First-principles data

At the DFT (PBEsol) level, tetragonal Rh4CuZnGa2 (space group P4/mmm) (P4/mmm order with 67% unlike pairs) shows a mean atomic volume of 13 A^3/atom.

According to MACE-MPA-0 (machine-learned potential), hexagonal Ni3In2Bi (space group P63/mmc) has a mean atomic volume of 18 A^3/atom.

According to MACE-MPA-0 (machine-learned potential), CeMnFeGe2 (space group I-4m2) has a mean atomic volume of 17 A^3/atom.

At the rVV10 level, hexagonal NiSe2 (space group P63/mmc) shows a mean atomic volume of 20 A^3/atom. In the lab, NiSe2 (Pa-3) shows a volume of 17.65 Å³/atom (diffraction).

According to DFT (LDA), cubic perovskite LaAlO3 (+1% biaxial strain in the (001) plane) has a mean atomic volume of 11 A^3/atom. Experiment gives unstrained LaAlO3 (Pm-3m) a volume of 11.11 Å³/atom (diffraction).

According to DFT (PBEsol), monoclinic CuBiO2 (space group P21/m) (-1.5% biaxial strain in the (001) plane) has a mean atomic volume of 16 A^3/atom.

According to hybrid DFT (HSE06), monoclinic Mg2CdZnS4 (space group Cm) (Cm order) has a mean atomic volume of 23 A^3/atom.

According to DFT (PBEsol), trigonal Mn2N (space group P-31m) (spins 120° order) has a mean atomic volume of 9 A^3/atom.